Computed values

Compound  Space group  System  Method  Remark  Result  experiment
monoclinic Y5Ni2  C2/c  -  r2SCAN  -  formation energy -0.22 eV per atom  -
orthorhombic Lu2ZrO5  Cmcm  -  r2SCAN  -  equilibrium crystal shape (ECS) elongation 1.11; ECS flatness 1.17; fractional area of the dominant set of symmetry-equivalent faces on the Wulff polyhedron 46 %; weighted surface energy γ̄ (Wulff shape) 1.08 J/m^2; formation energy at a particle size of 5 nm -3.654 eV per atom; sphericity (Wulff construction) 0.869  -
monoclinic Ca2(O2)F2  C2/m  -  an estimate of Ce³⁺'s light (r2SCAN+U ΔSCF and a learned potential's force constants, scaled to measurement)  -  estimated photon energy of 5d → 4f emission from trivalent cerium 2.47 eV  -
monoclinic Bi2In4Se9  P21/m  -  r2SCAN+rVV10  -  bulk modulus K 31 GPa  -
jeppeite (K2Ti6O13)  C2/m  -  G0W0 with the Bethe-Salpeter equation (from r2SCAN)  -  calculated optical gap E_opt from G_0W_0 plus the Bethe-Salpeter equation 3.92 eV; energy of the lowest-lying direct excitonic state at the G₀W₀+BSE level 3.98 eV; calculated exciton binding energy included in the optical gap 0.85 eV  band gap = 3.5 eV (powder)
trigonal CaMn2Sb2  P-3m1  -  r2SCAN+rVV10  -  bulk modulus K 48 GPa  bulk modulus = 42 GPa (single crystal, single-crystal XRD in a diamond anvil cell below 5.4 GPa)
monoclinic Hf5TaN6  C2/m  -  r2SCAN  -  equilibrium crystal shape (ECS) elongation 1.01; ECS flatness 1; weighted surface energy γ̄ (Wulff shape) 1.567 J/m^2; formation energy at a particle size of 5 nm -1.571 eV per atom  -
hexagonal ScGaO3  P63cm  -  a fit to the RPA's screening (on r2SCAN's bands)  -  screening wave vector 1.46 Å⁻¹  -
Hf2TiO6  P42/mnm  -  a search for hops corrected in HSE06 (with a learned potential, which alone relaxed some or all structures)  here with no correction for the supercell's size  HSE06 hybrid-functional diffusion barrier of oxygen vacancies along the easiest route 1.24 eV  -
orthorhombic Tl2SnO3  Pnma  -  HSE06  -  calculated minimum direct band gap 1.99 eV; calculated band gap with SOC 1.91 eV  -
monoclinic Hf3TiN  C2/m  dilute solid solution of chromium  r2SCAN  -  dissolution energy of chromium 0.98 eV; enthalpy of solution of Cr at saturation 0.98 eV; Cr-induced volume change per dopant atom -6.2 Å³  -
orthorhombic LaPd2Cu (211) surface  Pnma  -  r2SCAN  -  surface formation energy 1.23 J/m^2  -
orthorhombic Ca2BiVO6  Cmc21  -  r2SCAN  -  D_calc 4.93 g/cm3; energy relative to competing phases -41 meV per atom; cohesive energy per atom 5.50 eV per atom  -
HgBeSe2  I-42d  -  DD-RSH-CAM with spin-orbit coupling  -  calculated smallest vertical gap relative to the band gap E_g, both from DD-RSH-CAM 0.00 eV  -
beta-As2Te3  -  -  optB86b-vdW  -  volume per atom 28.1 Å3/atom  As2Te3 (C2/m): volume = 28.35 Å³/atom (300 K, diffraction)
hexagonal Zr7Pd3 (10-11) surface  P63mc  -  r2SCAN  -  surface formation energy 1.70 J/m^2  -
orthorhombic IrAl2 (201) surface  Pnma  -  r2SCAN  -  WF 4.23 eV  -
tetragonal GaSn2Bi  I-42d  -  r2SCAN+rVV10  -  r2SCAN full-QHA average linear CTE at 300 K 6.2 ppm/K; percentage of the positive CTE contribution offset by negative-Grüneisen modes at 300 K (r2SCAN) 29 %  -
rhombohedral In31GaO48  R3  -  r2SCANh  -  formation energy -1.83 eV per atom  -
Zr4CoCu  P4/mcc  compare: mixture  LDA  -  DFT-LDA atomic volume 17.47 Å3/atom; energy of formation ΔE_f (DFT-LDA) -0.231 eV per atom; maximum local magnetic moment (LDA) 0.00 Bohr magnetons  -
tetragonal La2MgRh4Ge3 (104) surface  P-4m2  -  r2SCAN  -  surface formation energy 1.34 J/m^2  -
orthorhombic TlCuHfSe3  Cmcm  -  r2SCANh  -  calculated minimum direct band gap 1.31 eV; calculated band gap with SOC 1.23 eV; D_calc 7.91 g/cm3; energy relative to competing phases -15 meV per atom  -
tetragonal CuIn2Ga2Sb2PTe2  I-4m2  -  HSE06  -  calculated minimum direct band gap 0.59 eV  -
Zn16Hf7TiO32  C2/m  -  r2SCANh  -  volume per atom 12.5 Å3/atom  -